RuCoAl4 in R-3m; GGA-PBEsol; volume: 16 Å³ per atom
ordered AlP0.5As0.5 in P-4m2; GGA-PBE; volume: 22 Å³ per atom
B4 C4 Lu1 Y1 in P4/m; TPSS; volume: 10 Å³ per atom
In1 N3 Sc1 Y1 in Amm2; r²SCAN; volume: 15 Å³ per atom
ferroelectric LiNbO3 in R3c; r²SCAN; volume: 11 Å³ per atom [measured: volume = 10.62 Å³/atom (293 K, diffraction)]
C5 Hf3 Ta1 W1 in Imm2; PET-MAD-S 1.6 (machine-learned potential); volume: 12 Å³ per atom
Ga1 In2 Sb3 in Imm2; PET-OMat-S (machine-learned potential); volume: 34 Å³ per atom
C3 N3 Nb2 Ti4 in Pm; GGA-PBEsol; volume: 10 Å³ per atom
Ge1 Hf1 O8 Si1 Zr1 in I-4; MACE-MPA-0+D3(BJ) (machine-learned potential); volume: 10 Å³ per atom
rhombohedral LaAlO3 in R-3c; SevenNet-0 (machine-learned potential); volume: 11 Å³ per atom [measured: volume = 11.05 Å³/atom (diffraction)]
ordered TaS0.5Se1.5 in R3m; PBE+D3(BJ); volume: 21 Å³ per atom
γ-MoC in P-6m2; GGA-PBE; volume: 10 Å³ per atom
Hg1 Pb1 Te2 in P3m1; rev-vdW-DF2; volume: 39 Å³ per atom
Au1 Cs2 Cu1 O2 in C2/m; GGA-PBEsol; volume: 27 Å³ per atom
Ge1 O8 Si2 Sn1 in P1; GGA-PBE; volume: 16 Å³ per atom
orthorhombic PdSi; LDA; volume: 14 Å³ per atom [measured: volume = 14.51 Å³/atom (diffraction)]
Hf1 Nb1 Si8 Ti4 Zr2 in Pmm2; PET-OMat-S (machine-learned potential); volume: 16 Å³ per atom
Cu1 O2 Sn1 in P4mm; LDA; volume: 15 Å³ per atom
Co1 Ge1 Ni1 Si1 in Pmc21; MACE-MPA-0 (machine-learned potential); volume: 13 Å³ per atom
ferroelectric LiTaO3 in R3c; r²SCAN; volume: 11 Å³ per atom [measured: volume = 10.56 Å³/atom (diffraction)]
NbGa3 in I4/mmm; GGA-PBE; volume: 16 Å³ per atom [measured: volume = 15.65 Å³/atom (293 K, diffraction)]
Hf6 Mo1 N4 Zr1 in Imm2; SevenNet-0 (machine-learned potential); volume: 15 Å³ per atom
La1 Ni1 Si1 in I41md; r²SCAN; volume: 20 Å³ per atom
WMoSe4 in Pm; PBE+D3(BJ); volume: 20 Å³ per atom